Simulation summary

formula  space group  system  functional  remark  result  observed
CsAgS3  C2/c  +2% biaxial strain in the (001) plane  GW (G0W0 from PBEsol)  -  theoretical band gap 2.86 eV  -
ordered Zr0.5Ti0.5O2  Pmmm  -2.4% [010] uniaxial strain  PBE0  -  theoretical smallest direct gap 4.205 eV  unstrained Zr0.5Ti0.5O2 (alloy, Pbcn): band gap 3.65 eV (diffuse reflectance at room temperature)
Ti2ZrSe5Te  P3m1  -  optPBE-vdW  -  density of states within about 0.2 eV of the Fermi level 0.279 states/eV per atom  -
AgGaSe2O8  C2/m  -  MACE-MPA-0 (machine-learned potential)  without LO-TO splitting  highest zone-center phonon frequency 843 cm⁻¹  -